Relaxed structures from a DFT study of Gd on Ti's site in BaTiO3 (R3m)

They can include metastable forms and reference structures, such as a clean host or a free molecule. Learned potentials proposed many of the starting structures, and made any amorphous part.

A periodic cell (Ba12GdO36Ti11, charge -1), relaxed in r2SCAN with forces of up to 0.19 eV/Å left:
60
Lattice="-5.6797 6.5584 -4.6628 2.8399 8.198 4.6628 5.6797 6.5584 -4.6628" pbc="T T T"
O 1.571 12.207 -7.036
O -2.855 9.79 -6.922
O 2.859 9.783 -6.918
O 1.455 17.256 -6.937
Gd -0.003 13.107 -5.794
O -2.82 6.533 -4.606
O 2.824 6.529 -4.608
O -1.405 9 -4.555
O 1.419 8.992 -4.569
O 4.266 9.059 -4.617
Ba 2.863 11.474 -4.631
O 4.254 13.984 -4.57
O 2.855 16.413 -4.56
O 0.007 11.336 -4.465
O 1.533 14.021 -4.479
Ti 5.678 9.817 -3.553
Ti 0 9.752 -3.506
Ti 2.905 14.794 -3.523
O 4.112 5.646 -2.378
O 5.678 8.375 -2.372
O -1.374 5.754 -2.257
O 1.375 5.76 -2.262
Ba -2.818 8.199 -2.327
Ba 2.824 8.212 -2.312
O 4.233 10.706 -2.278
Ba 0.008 13.113 -2.28
Ba 5.675 13.116 -2.317
Ba 2.837 18.024 -2.324
O 0.004 8.186 -2.231
O -1.454 10.646 -2.236
O 1.454 10.644 -2.232
O -2.85 13.101 -2.214
O 2.855 13.116 -2.235
O -1.412 15.594 -2.211
O 1.411 15.622 -2.23
O 4.281 15.605 -2.238
Ti -0.001 6.505 -1.209
Ti -2.843 11.473 -1.235
Ti 2.841 11.505 -1.206
Ti -0.004 16.391 -1.239
Ti 5.675 16.414 -1.208
Ba 2.818 4.903 0.013
Ba 0.011 9.855 0.005
Ba 5.666 9.876 0.016
O -1.384 12.296 0.049
O 7.065 12.285 0.049
Ba 2.84 14.737 0.01
O 1.405 2.513 0.057
O -0.002 4.969 0.052
O 1.42 7.404 0.101
O 2.826 9.824 0.105
O 1.436 12.293 0.053
O 4.247 12.275 0.061
O 4.144 7.443 0.194
Ti 2.768 8.232 1.138
Ti -0.02 13.124 1.089
Ti 5.696 13.124 1.087
Ba 2.846 11.482 2.322
O 1.397 9.023 2.441
Ba 2.844 8.202 4.655

A periodic cell (Ba12GdO36Ti11, charge +1), relaxed in r2SCAN with forces of up to 0.15 eV/Å left:
60
Lattice="-5.6797 6.5584 -4.6628 2.8399 8.198 4.6628 5.6797 6.5584 -4.6628" pbc="T T T"
O 1.629 12.049 -6.964
Gd 0.124 13.12 -5.948
Ti 2.753 8.272 -5.812
O 2.818 6.521 -4.607
Ba 0.017 6.558 -4.645
O 4.275 9.017 -4.611
O 1.427 9.091 -4.648
O -1.327 9.171 -4.597
Ba 2.917 11.465 -4.599
O 4.293 13.978 -4.603
Ba 0.027 16.41 -4.634
O 2.882 16.392 -4.57
O 1.403 18.827 -4.638
O -2.781 6.553 -4.526
O -1.431 13.828 -4.454
O 1.573 13.975 -4.489
O -0.908 12.443 -4.185
Ti 5.64 9.781 -3.554
Ti 2.933 14.792 -3.552
Ti -0.037 9.684 -3.285
O 4.148 5.62 -2.396
O 1.374 10.685 -2.396
Ba 2.824 17.969 -2.378
O -1.355 5.746 -2.26
O 1.371 5.748 -2.285
Ba -2.807 8.213 -2.341
O 0.019 8.187 -2.283
Ba 2.823 8.193 -2.305
O 5.654 8.378 -2.349
O -4.204 10.682 -2.272
O 4.235 10.675 -2.296
Ba 5.678 13.107 -2.304
O -0.026 17.975 -2.29
O -1.398 10.596 -2.244
O -2.826 13.082 -2.227
O 2.899 13.093 -2.227
O -1.37 15.57 -2.208
O 1.436 15.619 -2.215
O 4.311 15.588 -2.245
Ba 0.127 13.203 -2.114
Ti -0.002 16.405 -1.25
Ti -0.016 6.429 -1.17
Ti -2.856 11.487 -1.247
Ti 2.925 11.539 -1.181
Ba 2.639 4.814 -0.049
O -0.054 4.944 0.034
Ba 0.028 9.85 0.049
O 4.247 12.227 0.025
Ba -2.828 14.741 -0.043
O 1.388 2.46 0.065
O 1.434 7.36 0.086
O 2.916 9.671 0.056
O 1.49 12.223 0.054
O -1.345 12.295 0.052
Ti 0.021 13.093 1.101
Ti 5.721 13.138 1.097
Ti 2.682 8.196 1.222
Ba 2.849 11.433 2.31
O 1.455 8.964 2.4
O 0.085 11.375 2.388

A periodic cell (Ba26GdO78Ti25, charge +1), relaxed in r2SCAN with forces of up to 0.13 eV/Å left:
130
Lattice="-2.8399 11.4772 -4.6628 -8.5196 -1.6396 -9.3255 -5.6797 6.5584 9.3255" pbc="T T T"
O -9.822 9.047 -11.72
O -9.943 4.125 -11.552
Gd -11.408 9.861 -10.436
Ba -8.509 8.201 -9.298
O -8.55 3.3 -9.24
O -9.974 5.734 -9.216
O -11.383 8.092 -9.16
O -7.101 10.694 -9.216
O -9.845 10.768 -9.158
O -12.927 10.726 -9.095
Ti -8.459 1.67 -8.441
Ti -11.35 6.496 -8.181
Ti -8.476 11.537 -8.183
O -7.027 2.492 -6.952
Ba -8.523 4.924 -6.954
Ba -5.714 9.828 -6.984
O -11.292 4.781 -6.891
O -5.693 4.913 -6.896
O -9.947 7.361 -6.881
O -7.15 7.37 -6.908
Ba -11.371 9.848 -6.919
O -8.529 9.805 -6.893
O -12.774 12.336 -6.851
O -9.946 12.333 -6.852
O -8.894 0.524 -6.817
O -9.641 1.832 -6.834
Ti -5.707 3.271 -5.917
Ti -8.514 8.216 -5.886
Ti -11.41 13.137 -5.838
Ti -11.561 3.34 -5.654
Ba -5.706 6.555 -4.654
Ba -8.552 11.473 -4.652
O -5.661 1.659 -4.558
O -9.93 4.054 -4.591
O -7.139 4.112 -4.567
O -4.245 4.142 -4.554
O -8.547 6.505 -4.562
Ba -11.371 6.581 -4.648
O -12.777 9.035 -4.57
O -9.996 9.027 -4.559
O -7.154 8.986 -4.597
O -4.317 9.008 -4.608
O -5.723 11.445 -4.62
Ba -14.219 11.49 -4.642
O -15.596 13.949 -4.592
O -12.751 13.935 -4.563
Ba -8.489 1.704 -4.455
O -11.369 11.448 -4.546
O -9.904 13.962 -4.534
Ti -8.523 4.934 -3.554
Ti -2.863 4.934 -3.576
Ti -11.373 9.841 -3.555
Ti -5.688 9.852 -3.592
Ti -14.244 14.791 -3.575
Ba -14.216 8.226 -2.391
O -4.438 10.604 -2.381
Ba -11.376 3.282 -2.27
Ba -5.701 3.304 -2.309
O -9.968 5.746 -2.27
Ba -8.534 8.197 -2.332
Ba -2.864 8.184 -2.329
Ba -11.384 13.124 -2.316
Ba -5.848 13.073 -2.32
O -4.234 0.851 -2.233
O -2.857 3.249 -2.235
O -8.527 3.269 -2.206
O -12.766 5.745 -2.246
O -7.1 5.739 -2.235
O -4.292 5.751 -2.21
O -5.712 8.143 -2.236
O -11.381 8.168 -2.232
O -12.831 10.671 -2.227
O -9.967 10.664 -2.228
O -7.201 10.656 -2.241
O -14.216 13.101 -2.235
O -8.559 13.087 -2.223
O -12.724 15.604 -2.23
Ti -11.354 6.535 -1.265
Ti -14.222 11.51 -1.257
Ti -2.904 1.692 -1.199
Ti -5.693 6.574 -1.235
Ti -8.568 11.462 -1.234
O -1.359 2.464 -0.016
O -11.316 4.895 0.038
Ba -8.525 4.926 0.011
Ba -2.886 4.926 0.019
Ba -5.736 9.815 0.026
Ba -11.346 9.854 -0.003
Ba -8.596 14.741 0.033
O -4.259 2.466 0.086
O -5.686 4.881 0.123
O -12.76 7.321 0.089
O -9.918 7.396 0.094
O -7.131 7.394 0.102
O -4.258 7.36 0.123
O -8.539 9.818 0.098
O -12.787 12.314 0.1
O -10.002 12.301 0.1
O -7.138 12.326 0.111
O -11.382 14.735 0.1
O -5.732 14.777 0.129
Ti -5.725 3.298 1.12
Ti -8.534 8.204 1.095
Ti -11.394 13.099 1.101
Ti -5.789 13.151 1.147
Ba -11.29 6.584 2.344
Ba -5.715 6.573 2.347
O -7.097 4.123 2.442
O -8.531 6.543 2.435
O -9.954 9.041 2.428
O -7.091 9.034 2.425
Ba -8.557 11.472 2.351
O -7.153 13.947 2.445
O -9.934 13.951 2.422
O -8.533 16.377 2.431
O -4.178 4.083 2.455
O -4.305 9.002 2.459
O -5.724 11.455 2.453
Ti -8.54 4.919 3.436
Ti -5.694 9.852 3.416
Ti -8.571 14.753 3.434
Ba -8.546 18 4.613
O -4.279 5.746 4.733
Ba -8.544 8.231 4.661
O -7.073 5.755 4.768
O -5.702 8.165 4.772
O -7.145 10.677 4.769
O -8.543 13.114 4.767
Ti -5.824 6.632 5.841
O -7.114 7.371 7.05

A periodic cell (Ba12GdO36Ti11, charge -1), relaxed in r2SCAN with forces of up to 0.18 eV/Å left:
60
Lattice="-5.6797 6.5584 -4.6628 2.8399 8.198 4.6628 5.6797 6.5584 -4.6628" pbc="T T T"
Ba -0.004 13.123 -9.292
O 1.533 12.238 -7.106
Ba 0.013 9.806 -6.921
Gd 0.004 13.125 -5.777
Ti -2.831 8.202 -5.677
Ti 2.847 8.165 -5.707
O 2.827 6.569 -4.669
O -4.226 9.034 -4.668
O 4.22 9.033 -4.678
O 1.435 18.815 -4.681
Ba 0.009 6.565 -4.589
O -1.458 8.981 -4.638
O 1.441 8.982 -4.622
Ba -2.85 11.481 -4.581
Ba 2.862 11.471 -4.594
Ba 0.01 16.419 -4.582
O 2.859 16.449 -4.647
O 0.002 11.304 -4.533
O 1.567 14.037 -4.534
Ti -2.77 4.885 -3.383
Ti 2.777 4.884 -3.38
Ti 0.018 9.854 -3.363
Ti 5.686 9.92 -3.404
Ti 2.826 14.746 -3.333
O 4.148 5.66 -2.429
O 5.668 8.335 -2.443
O -1.422 5.713 -2.347
O 1.429 5.698 -2.332
O 0.003 8.149 -2.294
Ba -2.802 8.22 -2.256
Ba 2.819 8.21 -2.276
O -1.406 10.613 -2.304
O 1.415 10.621 -2.294
O 4.257 10.688 -2.331
Ba 5.685 13.14 -2.251
O 2.859 13.153 -2.297
O 1.456 15.597 -2.296
O 4.269 15.607 -2.304
Ba -0.001 3.268 -2.246
Ba 0.009 13.118 -2.238
Ti -0.001 6.614 -1.038
Ti -2.828 11.478 -1.013
Ti 2.849 11.458 -1.038
O -0.004 4.931 -0.007
O -1.374 7.36 0.023
O 1.371 7.362 0.009
O 2.819 9.897 0.018
O -1.43 12.283 -0.037
O 1.444 12.296 -0.019
O 4.237 12.274 -0.006
O 0.007 14.783 -0.033
O 4.109 7.471 0.124
Ba -0.001 9.833 0.084
Ti 2.864 8.194 1.32
O 1.4 4.115 2.304
O 0.012 11.499 2.312
O 5.665 11.469 2.317
O 2.821 6.589 2.356
O 1.398 9.03 2.372
O 4.215 9.02 2.365

A periodic cell (Ba26GdO78Ti25, charge -1), relaxed in r2SCAN:
130
Lattice="-2.8399 11.4772 -4.6628 -8.5196 -1.6396 -9.3255 -5.6797 6.5584 9.3255" pbc="T T T"
Ba -11.347 9.839 -13.799
O -9.77 8.932 -11.486
O -9.918 4.111 -11.36
Gd -11.353 9.839 -10.265
Ba -8.479 8.176 -9.099
O -8.508 3.307 -9.049
O -9.954 5.729 -9.016
O -7.081 10.687 -9.018
O -14.223 13.123 -9.016
O -11.362 8.072 -8.916
O -12.896 10.728 -8.927
O -9.818 10.734 -8.927
Ti -8.503 1.623 -8.045
Ti -11.342 6.483 -7.982
Ti -8.45 11.526 -7.984
O -8.516 0.191 -6.823
Ba -8.507 4.919 -6.776
Ba -5.67 9.837 -6.782
O -9.977 2.512 -6.7
O -7.051 2.514 -6.705
O -11.37 4.9 -6.665
O -5.663 4.911 -6.687
O -12.817 7.382 -6.663
O -9.903 7.372 -6.665
O -7.109 7.386 -6.697
Ba -11.345 9.843 -6.726
O -8.492 9.815 -6.678
O -12.764 12.33 -6.678
O -9.94 12.333 -6.668
Ti -11.355 3.262 -5.684
Ti -5.673 3.283 -5.695
Ti -8.487 8.212 -5.682
Ti -11.379 13.135 -5.682
O -5.649 1.649 -4.359
Ba -8.508 1.68 -4.43
O -9.909 4.109 -4.351
O -7.112 4.112 -4.359
O -4.229 4.126 -4.36
O -8.508 6.523 -4.35
Ba -11.347 6.564 -4.442
Ba -5.678 6.558 -4.447
O -12.755 9.033 -4.357
O -9.965 9.033 -4.357
O -7.119 8.995 -4.379
O -4.286 9.007 -4.404
O -11.349 11.443 -4.357
Ba -14.189 11.48 -4.437
Ba -8.52 11.481 -4.446
O -5.699 11.455 -4.405
O -15.58 13.931 -4.403
O -12.736 13.93 -4.379
O -9.902 13.959 -4.347
Ti -8.512 4.927 -3.357
Ti -2.833 4.915 -3.364
Ti -11.352 9.838 -3.351
Ti -5.661 9.849 -3.38
Ti -14.209 14.756 -3.373
O -4.416 10.564 -2.161
Ba -11.354 3.293 -2.11
Ba -5.675 3.288 -2.109
Ba -14.185 8.204 -2.124
Ba -8.514 8.2 -2.123
Ba -2.827 8.166 -2.126
Ba -11.36 13.118 -2.121
Ba -5.703 13.13 -2.133
O -4.226 0.851 -2.025
O -8.512 3.263 -2.032
O -2.842 3.263 -2.039
O -7.075 5.737 -2.018
O -12.751 5.756 -2.026
O -9.946 5.759 -2.039
O -4.275 5.751 -2.024
O -5.698 8.139 -2.037
O -11.34 8.174 -2.036
O -12.789 10.653 -2.03
O -9.93 10.675 -2.021
O -7.161 10.669 -2.04
O -14.167 13.063 -2.041
O -8.519 13.097 -2.023
O -12.706 15.595 -2.037
Ti -2.814 1.653 -1.027
Ti -11.35 6.556 -1.036
Ti -5.669 6.559 -1.033
Ti -14.19 11.447 -1.023
Ti -8.521 11.482 -1.035
Ba -8.512 4.917 0.213
Ba -2.833 4.912 0.212
Ba -11.354 9.841 0.211
Ba -5.707 9.818 0.226
Ba -8.534 14.766 0.214
O -4.271 2.477 0.315
O -1.404 2.494 0.256
O -11.324 4.9 0.259
O -5.678 4.891 0.31
O -12.778 7.412 0.259
O -9.911 7.393 0.31
O -7.119 7.396 0.309
O -4.245 7.361 0.312
O -8.514 9.812 0.309
O -12.746 12.32 0.304
O -9.964 12.309 0.304
O -7.11 12.321 0.307
O -11.354 14.737 0.306
Ti -5.682 3.285 1.3
Ti -8.514 8.197 1.301
Ti -11.35 13.11 1.303
Ti -5.746 13.155 1.339
Ba -11.325 6.574 2.534
Ba -5.679 6.556 2.549
O -7.099 4.123 2.645
O -4.234 4.114 2.644
O -8.511 6.544 2.635
O -9.951 9.035 2.635
O -7.078 9.033 2.637
Ba -8.523 11.478 2.553
O -9.908 13.948 2.623
O -7.127 13.948 2.639
O -8.517 16.378 2.639
O -5.699 11.456 2.657
Ti -8.515 4.923 3.63
Ti -5.672 9.841 3.63
Ti -8.531 14.765 3.638
Ba -8.503 8.209 4.875
O -7.063 5.761 4.971
O -4.282 5.764 4.976
O -5.682 8.181 4.976
O -7.123 10.671 4.976
O -8.517 13.101 4.971
Ti -5.671 6.565 5.955
O -7.113 7.397 7.303

A periodic cell (Ba12GdO36Ti11, charge +1), relaxed in HSE06:
60
Lattice="-5.6797 6.5584 -4.6628 2.8399 8.198 4.6628 5.6797 6.5584 -4.6628" pbc="T T T"
O 1.549 12.316 -7.05
O -2.842 9.777 -6.855
O 2.843 9.794 -6.916
Gd -0.045 13.183 -5.783
O 4.338 9.039 -4.679
O -2.775 6.522 -4.591
O 2.8 6.505 -4.625
O 1.411 9.029 -4.574
Ba 2.833 11.483 -4.636
O 4.259 13.979 -4.57
O 2.883 16.395 -4.557
O -4.231 8.961 -4.538
O -1.367 9.038 -4.533
O 0.019 11.393 -4.512
O 1.546 14.034 -4.479
Ba 0.046 16.48 -4.478
Ti 5.737 9.851 -3.792
Ti -2.937 5 -3.551
Ti 0 9.799 -3.569
Ti 2.936 14.817 -3.582
O 4.102 5.694 -2.406
Ba 2.689 8.166 -2.365
Ba 2.831 18.032 -2.352
O 1.333 5.751 -2.253
Ba -2.746 8.243 -2.337
O -4.142 10.688 -2.303
Ba -0.018 13.134 -2.281
Ba 5.683 13.113 -2.319
O -1.383 5.751 -2.231
O -0.024 8.173 -2.243
O 5.286 8.771 -2.156
O 4.581 10.051 -2.179
O 1.539 10.628 -2.22
O -1.406 10.69 -2.229
O 2.959 12.95 -2.236
O -2.86 13.102 -2.197
O -1.376 15.611 -2.183
O 1.435 15.602 -2.202
O 4.285 15.603 -2.24
Ti -0.025 6.542 -1.285
Ti -2.848 11.475 -1.305
Ti 5.668 16.43 -1.287
Ti 0.018 16.37 -1.249
Ti 2.678 11.561 -1.037
Ba 2.829 4.919 -0.02
Ba -0.023 9.856 -0.015
O 4.263 12.215 0.044
O 1.45 12.3 0.04
Ba 2.854 14.764 -0.024
O -0.017 4.931 0.081
O 1.415 7.403 0.095
O 2.803 9.83 0.125
O -1.352 12.338 0.079
O 7.055 12.289 0.062
O 4.12 7.433 0.243
Ti 5.719 13.154 1.045
Ti 2.727 8.234 1.088
Ba 2.855 11.485 2.288
O 1.368 9.019 2.425
Ba 2.814 8.159 4.565

A periodic cell (Ba12GdO36Ti11, charge -1), relaxed in HSE06 with forces of up to 0.15 eV/Å left:
60
Lattice="-5.6797 6.5584 -4.6628 2.8399 8.198 4.6628 5.6797 6.5584 -4.6628" pbc="T T T"
O 1.591 12.194 -7.022
O -2.856 9.774 -6.903
O 2.857 9.76 -6.901
O 1.47 17.264 -6.916
Gd -0.002 13.11 -5.814
O -2.822 6.525 -4.596
O 2.822 6.52 -4.6
O 1.408 8.995 -4.55
O 4.274 9.062 -4.602
Ba 2.883 11.458 -4.642
O -1.392 9.004 -4.533
O 0.009 11.329 -4.45
O 1.54 14.019 -4.459
O 4.243 13.988 -4.548
O 2.856 16.401 -4.54
Ti 5.675 9.8 -3.594
Ti 2.913 14.802 -3.561
Ti 0.003 9.742 -3.546
O 4.094 5.637 -2.366
O 5.675 8.397 -2.368
Ba 2.834 18.015 -2.353
Ba -2.811 8.205 -2.347
Ba 2.808 8.22 -2.338
Ba 0.007 13.107 -2.287
Ba 5.672 13.106 -2.338
O -1.359 5.767 -2.232
O 1.361 5.771 -2.238
O 0.001 8.186 -2.214
O -1.463 10.653 -2.218
O 1.466 10.658 -2.206
O 4.216 10.715 -2.249
O -2.847 13.089 -2.195
O 2.849 13.103 -2.213
O -1.399 15.598 -2.19
O 1.402 15.624 -2.21
O 4.285 15.605 -2.218
Ti -2.842 11.474 -1.275
Ti 0 16.395 -1.277
Ti 5.678 16.409 -1.256
Ti 0.002 6.508 -1.244
Ti 2.842 11.511 -1.24
Ba 2.796 4.896 0
Ba 0.011 9.855 -0.017
Ba 5.665 9.894 -0.005
Ba 2.841 14.728 0.001
O 1.396 2.518 0.071
O -0.004 4.965 0.069
O 1.433 7.413 0.123
O 2.825 9.809 0.127
O -1.372 12.303 0.062
O 1.426 12.298 0.077
O 4.256 12.279 0.087
O 7.057 12.287 0.062
O 4.142 7.445 0.211
Ti 5.715 13.139 1.048
Ti 2.766 8.235 1.105
Ti -0.033 13.138 1.055
Ba 2.842 11.489 2.302
O 1.393 9.022 2.459
Ba 2.839 8.196 4.634

A periodic cell (Ba12GdO36Ti11, net moment 1 μB), relaxed in HSE06 with forces of up to 0.16 eV/Å left:
60
Lattice="-5.6797 6.5584 -4.6628 2.8399 8.198 4.6628 5.6797 6.5584 -4.6628" pbc="T T T"
O 1.44 12.079 -7.204
O -2.853 9.761 -6.903
O 2.883 9.764 -6.876
O 1.449 17.265 -6.937
Gd 0.001 13.098 -5.834
O -2.781 6.546 -4.58
O 2.826 6.506 -4.599
O 4.277 9.048 -4.6
Ba 2.887 11.458 -4.624
O 4.24 13.991 -4.55
O 1.395 18.841 -4.599
O -1.389 9.031 -4.513
O 1.408 8.999 -4.54
O 1.55 13.992 -4.487
O 2.83 16.396 -4.542
O 0.017 11.34 -4.441
Ti 5.673 9.789 -3.609
Ti 2.903 14.805 -3.57
Ti -2.676 5.043 -3.514
Ti 0.039 9.753 -3.537
O 4.052 5.638 -2.351
O 5.682 8.398 -2.369
Ba 2.822 8.219 -2.34
Ba -2.798 8.255 -2.336
O 4.207 10.711 -2.257
Ba 0.018 13.122 -2.3
Ba 5.654 13.118 -2.341
Ba 2.819 17.975 -2.317
O -1.444 5.766 -2.246
O 1.318 5.774 -2.241
O -0.014 8.178 -2.206
O 1.46 10.643 -2.205
O -2.874 13.1 -2.199
O 2.841 13.091 -2.211
O -1.398 15.582 -2.199
O 1.398 15.609 -2.209
O 4.288 15.611 -2.226
O -1.46 10.713 -2.127
Ti -2.931 11.486 -1.285
Ti 2.859 11.503 -1.254
Ti 0.004 16.392 -1.273
Ti 5.697 16.417 -1.264
Ti 0.055 6.547 -1.192
Ba 2.804 4.883 0.001
Ba 0.022 9.847 0.005
Ba 5.651 9.879 0.003
Ba 2.883 14.753 -0.012
O 1.395 2.514 0.064
O -0.025 4.968 0.053
O 1.408 7.393 0.091
O 2.82 9.793 0.133
O -1.379 12.318 0.104
O 1.385 12.293 0.072
O 4.241 12.27 0.086
O 4.13 7.429 0.194
Ti 5.717 13.136 1.043
Ti 2.776 8.229 1.108
Ba 2.871 11.483 2.318
O 1.39 9.019 2.44
Ba 2.845 8.223 4.622

A periodic cell (Ba12GdO36Ti11, charge +1), relaxed in DD-RSH-CAM:
60
Lattice="-5.6797 6.5584 -4.6628 2.8399 8.198 4.6628 5.6797 6.5584 -4.6628" pbc="T T T"
O 1.555 12.309 -7.05
O -2.839 9.766 -6.857
O 2.84 9.786 -6.912
Gd -0.045 13.169 -5.772
O 4.344 9.041 -4.689
O -2.78 6.521 -4.591
O -4.23 8.968 -4.55
O 1.409 9.027 -4.566
Ba 2.838 11.482 -4.633
O 4.254 13.983 -4.566
O 2.88 16.395 -4.557
O -1.362 9.037 -4.528
O 0.02 11.382 -4.499
O 1.551 14.037 -4.472
Ba 0.041 16.479 -4.486
Ti 5.738 9.848 -3.803
Ti -2.938 5.004 -3.551
Ti -0.001 9.793 -3.566
Ti 2.934 14.825 -3.586
O 4.095 5.686 -2.411
Ba 2.695 8.167 -2.365
Ba 2.83 18.027 -2.357
Ba -2.745 8.244 -2.341
O -4.132 10.695 -2.304
Ba -0.022 13.137 -2.278
Ba 5.679 13.113 -2.323
O -1.38 5.761 -2.228
O 1.328 5.759 -2.248
O -0.022 8.173 -2.242
O 5.311 8.764 -2.183
O 4.604 10.029 -2.196
O 1.545 10.631 -2.204
O -1.412 10.69 -2.225
O 2.954 12.941 -2.219
O -2.858 13.1 -2.199
O -1.369 15.611 -2.182
O 1.432 15.606 -2.204
O 4.285 15.605 -2.243
Ti -0.026 6.544 -1.285
Ti -2.847 11.478 -1.308
Ti 0.018 16.369 -1.251
Ti 5.669 16.429 -1.29
Ti 2.667 11.568 -1.021
Ba 2.824 4.915 -0.023
Ba -0.028 9.857 -0.015
O 5.64 14.697 0.034
Ba 2.853 14.768 -0.025
O -0.015 4.927 0.075
O 1.415 7.409 0.096
O 2.799 9.835 0.131
O 4.26 12.218 0.052
O -1.35 12.345 0.08
O 1.442 12.307 0.051
O 7.047 12.291 0.059
O 4.109 7.444 0.237
Ti 5.722 13.156 1.042
Ti 2.722 8.238 1.086
Ba 2.856 11.487 2.291
O 1.363 9.017 2.423
Ba 2.816 8.156 4.559

A periodic cell (Ba12GdO36Ti11, charge -1), relaxed in DD-RSH-CAM with forces of up to 0.18 eV/Å left:
60
Lattice="-5.6797 6.5584 -4.6628 2.8399 8.198 4.6628 5.6797 6.5584 -4.6628" pbc="T T T"
O 1.597 12.19 -7.031
O -2.855 9.766 -6.9
O 2.856 9.751 -6.896
O 1.475 17.267 -6.913
Gd -0.001 13.111 -5.816
O -2.822 6.519 -4.596
O 2.822 6.516 -4.601
O 4.277 9.065 -4.602
Ba 2.885 11.459 -4.645
O -1.389 9.004 -4.528
O 1.404 8.994 -4.545
O 0.009 11.32 -4.45
O 1.549 14.024 -4.456
O 4.241 13.991 -4.543
O 2.858 16.398 -4.536
Ti 5.676 9.8 -3.599
Ti 2.914 14.803 -3.56
Ti 0.002 9.742 -3.548
O 4.088 5.634 -2.376
O 5.674 8.403 -2.379
Ba 2.834 18.012 -2.354
Ba -2.809 8.207 -2.349
Ba 2.808 8.223 -2.339
Ba 0.008 13.107 -2.288
Ba 5.672 13.103 -2.34
O -1.354 5.773 -2.227
O 1.355 5.776 -2.233
O 0.002 8.185 -2.215
O -1.467 10.654 -2.214
O 1.469 10.659 -2.203
O 4.21 10.718 -2.245
O -2.848 13.084 -2.191
O 2.849 13.097 -2.209
O -1.395 15.599 -2.187
O 1.399 15.625 -2.206
O 4.288 15.606 -2.217
Ti -2.842 11.475 -1.276
Ti 0 16.393 -1.278
Ti 5.678 16.406 -1.257
Ti 0.002 6.514 -1.245
Ti 2.842 11.512 -1.241
Ba 2.795 4.896 -0.003
Ba 0.012 9.858 -0.019
Ba 5.663 9.896 -0.006
Ba 2.84 14.726 -0.001
O 1.393 2.521 0.072
O -0.004 4.963 0.068
O 1.434 7.417 0.126
O 2.822 9.805 0.132
O -1.368 12.305 0.062
O 1.424 12.3 0.078
O 4.257 12.28 0.087
O 7.053 12.288 0.062
O 4.133 7.449 0.213
Ti 5.716 13.14 1.044
Ti 2.764 8.236 1.104
Ti -0.033 13.138 1.052
Ba 2.843 11.49 2.298
O 1.39 9.022 2.46
Ba 2.841 8.197 4.627

A periodic cell (Ba12GdO36Ti11, net moment 1 μB), relaxed in DD-RSH-CAM with forces of up to 0.11 eV/Å left:
60
Lattice="-5.6797 6.5584 -4.6628 2.8399 8.198 4.6628 5.6797 6.5584 -4.6628" pbc="T T T"
O 1.48 12.094 -7.184
O -2.849 9.75 -6.902
O 2.877 9.756 -6.874
O 1.44 17.266 -6.946
Gd 0.005 13.095 -5.825
O -2.783 6.547 -4.573
O 2.829 6.494 -4.605
O 4.279 9.047 -4.608
Ba 2.89 11.459 -4.621
O 4.233 13.995 -4.551
O 1.396 18.839 -4.603
O -1.38 9.028 -4.513
O 1.407 8.994 -4.539
O 1.544 14.001 -4.474
O 2.825 16.394 -4.542
O 0.017 11.331 -4.439
Ti 5.673 9.786 -3.607
Ti 2.9 14.812 -3.572
Ti -2.669 5.066 -3.486
Ti 0.043 9.752 -3.535
O 4.056 5.626 -2.364
O 5.677 8.401 -2.382
O -1.427 5.768 -2.255
Ba 2.822 8.224 -2.346
Ba -2.789 8.265 -2.339
O 4.194 10.715 -2.251
Ba 0.022 13.122 -2.292
Ba 5.643 13.117 -2.347
Ba 2.822 17.971 -2.315
O 1.32 5.779 -2.232
O -0.011 8.176 -2.201
O 1.461 10.646 -2.199
O -2.885 13.094 -2.204
O 2.838 13.088 -2.204
O -1.392 15.58 -2.194
O 1.398 15.614 -2.205
O 4.287 15.61 -2.23
O -1.479 10.718 -2.13
Ti -2.942 11.484 -1.297
Ti 0.005 16.386 -1.272
Ti 5.698 16.414 -1.27
Ti 0.064 6.545 -1.186
Ti 2.851 11.512 -1.245
Ba 2.806 4.878 -0.011
Ba 0.022 9.851 0.001
Ba 5.644 9.881 0.002
Ba 2.889 14.755 -0.013
O 1.389 2.519 0.061
O -0.027 4.963 0.05
O 1.402 7.396 0.088
O 2.816 9.786 0.138
O -1.374 12.307 0.081
O 1.375 12.302 0.081
O 4.249 12.271 0.088
O 4.122 7.429 0.197
Ti 5.728 13.136 1.041
Ti 2.775 8.224 1.107
Ba 2.872 11.48 2.313
O 1.387 9.015 2.437
Ba 2.844 8.228 4.611

A periodic cell (Ba12GdO36Ti11, charge +1), relaxed in r2SCAN with forces of up to 0.49 eV/Å left:
60
Lattice="-5.6797 6.5584 -4.6628 2.8399 8.198 4.6628 5.6797 6.5584 -4.6628" pbc="T T T"
Ba -0.001 9.839 -6.993
O 1.526 12.327 -7.048
O -2.838 9.8 -6.88
O 2.842 9.813 -6.933
Gd -0.042 13.183 -5.778
O 4.331 9.039 -4.676
O -2.786 6.533 -4.609
O 2.806 6.519 -4.628
O -4.221 8.965 -4.562
O -1.378 9.03 -4.556
O 1.426 9.02 -4.597
Ba 2.838 11.477 -4.635
O 4.269 13.965 -4.595
O 2.879 16.401 -4.574
O 0.018 11.401 -4.532
O 1.539 14.029 -4.506
Ba 0.046 16.466 -4.472
Ti 5.757 9.869 -3.77
Ti -2.927 4.987 -3.524
Ti -0.004 9.817 -3.528
Ti 2.924 14.799 -3.542
O 4.128 5.705 -2.404
O 1.349 5.735 -2.271
O -1.395 5.75 -2.252
Ba -2.762 8.236 -2.324
O -0.028 8.182 -2.262
Ba 2.686 8.155 -2.342
O -4.162 10.679 -2.322
O 2.944 12.974 -2.26
Ba -0.013 13.13 -2.291
Ba 5.681 13.109 -2.299
O 4.285 15.595 -2.26
O 5.289 8.751 -2.158
O 4.57 10.05 -2.175
O 1.519 10.627 -2.245
O -1.4 10.678 -2.248
O -2.856 13.113 -2.209
O -1.386 15.608 -2.202
O 1.45 15.592 -2.224
Ti -0.026 6.553 -1.251
Ti -2.856 11.473 -1.262
Ti 0.028 16.368 -1.223
Ti 5.658 16.433 -1.234
Ti 2.699 11.551 -1.027
Ba 2.845 4.931 -0.003
Ba -0.02 9.85 0.008
O 4.259 12.217 0.022
O 1.44 12.306 0.037
Ba 2.856 14.761 -0.007
O -0.018 4.944 0.067
O 1.407 7.392 0.08
O 2.801 9.843 0.108
O -1.367 12.329 0.06
O 7.069 12.281 0.052
O 4.133 7.435 0.22
Ti 2.741 8.229 1.124
Ti 5.714 13.147 1.09
Ba 2.846 11.484 2.309
O 1.376 9.016 2.414
Ba 2.813 8.164 4.592
